{"compound": "LaNbO4", "space_group": "P-4m2", "system": "at 8 GPa", "method": "MACE-MPA-0 (machine-learned potential)", "remark": "doubtful", "V/N [Å3/atom]": 12.1, "experiment": "LaNbO4 (C2/c) at ambient pressure: volume = 13.85 Å³/atom (diffraction)"}
{"compound": "Nb2Si3C5", "space_group": "R3m", "system": "+1% [0001] uniaxial strain", "method": "DFT-PBEsol", "V/N [Å3/atom]": 11.9}
{"compound": "TiSiO4 (titanium orthosilicate)", "space_group": "I4_1md", "system": "at a pressure of 1.5 GPa", "method": "DFT-PBE", "V/N [Å3/atom]": 9.3}
{"compound": "Ag2Na4SbAs", "space_group": "Amm2", "method": "DFT-PBE", "V/N [Å3/atom]": 25.1}
{"compound": "zinc-blende aluminum monophosphide", "space_group": "F-43m", "system": "under biaxial strain of -2% in the (110) plane", "method": "DFT-PBEsol", "V/N [Å3/atom]": 20.0}
{"compound": "Zr2Ge2SeS", "space_group": "P4mm", "method": "DFT (LDA)", "V/N [Å3/atom]": 17.7}
{"compound": "C5Si7", "space_group": "P3m1", "system": "at a pressure of 3 GPa", "method": "PET-OMAD-S (machine-learned potential)", "V/N [Å3/atom]": 11.4}
{"compound": "VZr2S3Se3", "space_group": "P3m1", "method": "PBE+D3(BJ)", "V/N [Å3/atom]": 21.3}